First-principles data

When unstrained BaTiO3 (perovskite) is measured, the band gap is 3.4 eV (thermal gap (electron-hole ionisation enthalpy), extrapolated to 0 K). Calculations on rhombohedral barium titanium oxide [R3m] ([0001] axis strained uniaxially by -1.5%) with GW (G0W0 from PBE) yield a calculated E_gap of 4.13 eV.
Calculations on tetrataenite (FeNi) ([100] axis strained uniaxially by -0.5%) with DFT (LDA) yield a calculated E_gap of 0.00 eV.
With GW (G0W0 from PBE), we obtain for Cs₂IBr [Fm3̄m] a calculated E_gap of 6.21 eV.
As measured, unstrained TaN (ε, hexagonal B35) has a band gap of 0 eV (a metal, no gap). With DFT-PBEsol, we obtain for tantalum mononitride (TaN) [P6₃mc] (using the WN cell parameters) a calculated E_gap of 0.16 eV.
With PBE0, we obtain for HgNa₄As₂ [R3̄m] (using the Na₄HgP₂ cell parameters) a calculated E_gap of 2.05 eV.
Calculations on CdSiN₂ [R3m] (using the ZnSiN₂ cell parameters) with DFT-PBE yield a calculated E_gap of 0.16 eV.
As measured, Al0.4Ga0.6N (alloy, wurtzite, P63mc) has a band gap of 4.22 eV (film, 295 K, optical transmission). With HSE06+D3(BJ), we obtain for Al₂Ga₃N₅ [I4̄m2] a calculated E_gap of 3.58 eV.
Calculations on Hf₂LaNaO₆ [I4̄2m] ([001] axis strained uniaxially by +2%) with DFT-PBE yield a calculated E_gap of 4.17 eV.
With DFT (LDA), we obtain for Ti₅ZrN₆ [C2/m] ([100] axis strained uniaxially by +0.5%) a calculated E_gap of 0.00 eV.
As measured, unstrained TiO2 (phase not stated) has a band gap of 3.1 eV (298 K). Calculations on titania (TiO₂) [P2₁/c] (using the HfO₂ cell parameters) with GW (G0W0 from PBEsol) yield a calculated E_gap of 4.16 eV.
With DFT-PBEsol, we obtain for CdGeNSb [P3m1] a calculated E_gap of 0.00 eV.
Experimentally, unstrained MoN (P63mc) has a band gap of 0 eV (a metal, no gap). Calculations on molybdenum mononitride (MoN) [P6̄m2] (using the TaN cell parameters) with DFT-PBEsol yield a calculated E_gap of 0.00 eV.
With DFT-PBE, we obtain for Cr₂NbCN₂ [P3m1] a calculated E_gap of 0.00 eV.
With DFT-PBE, we obtain for MnCoNiGe [F-43m] (on the lattice of MnRhNiGe) a calculated E_gap of 0.00 eV.
With PBE0@PBE, we obtain for MgS [F-43m] a calculated E_gap of 5.21 eV.
Calculations on InAlO3 [R32] (+1% biaxial strain in the (0001) plane) with PBE+D3(BJ) yield a calculated E_gap of 2.44 eV.
Calculations on InAlSc₄N₆ [C2/m] with HSE06+D3(BJ) yield a calculated E_gap of 2.03 eV.
With DFT-PBE, we obtain for ScInSiGeO7 [P1] (+2.4% biaxial strain in the (001) plane, other dimensions held) a calculated E_gap of 3.02 eV.
In the lab, CrVO4 (Cmcm) shows an optical gap of 2.62 eV (from a Tauc plot for direct transitions, at room temperature, by optical absorption, on a pressed polycrystalline pellet). Calculations on orthorhombic chromium orthovanadate [Cmcm] with DFT-r2SCAN yield a calculated E_gap of 1.37 eV.
Calculations on a two-dimensional crystal of hafnium disulphide (HfS₂) with rVV10 yield a calculated E_gap of 1.37 eV.
Calculations on GaAlInScN₄ [P2/m] with DFT-PBE yield a calculated E_gap of 0.92 eV.
With LAK, we obtain for Ga5AlN6 [P31m] a calculated E_gap of 2.92 eV.
Calculations on NbTi₃N₄ [Pm3̄m] with vdW-DF-C09 yield a calculated E_gap of 0.00 eV.
With DFT-PBE, we obtain for Mn3Co3AsSbP [P-6] (at 5 GPa) a calculated E_gap of 0.00 eV.
Experiment gives MgSe (zinc blende, F-43m) a band gap of 4.05 eV (300 K). Calculations on rocksalt magnesium selenide [Fm3̄m] with DFT-PBE yield a calculated E_gap of 1.79 eV.
When InAs (wurtzite, P63mc) is measured, the band gap is 0.44 eV (nanostructure, 300 K, polarized photocurrent spectroscopy). With DFT-HSE06, we obtain for WZ indium(III) arsenide a calculated E_gap of 0.21 eV.
Calculations on monoclinic aluminium niobate [C2/m] ([100] axis strained uniaxially by +1%) with HSE06@PBE yield a calculated E_gap of 5.65 eV.
With HSE06@PBE, we obtain for cubic perovskite potassium lead tribromide [Pm3̄m] a calculated E_gap of 2.23 eV.
With DFT-PBEsol, we obtain for TiZr₂NbO₈ [C222] a calculated E_gap of 0.00 eV.
With DFT-r2SCAN, we obtain for MoWN₂ [P3m1] ((101̄0)-plane biaxial strain: -3%) a calculated E_gap of 0.00 eV.
With DFT-PBEsol, we obtain for Ti₂SnSrO₆ [I4̄2m] a calculated E_gap of 1.16 eV.
Calculations on TiGeO₄ [Cmmm] with GW (G0W0 from PBEsol) yield a calculated E_gap of 2.95 eV.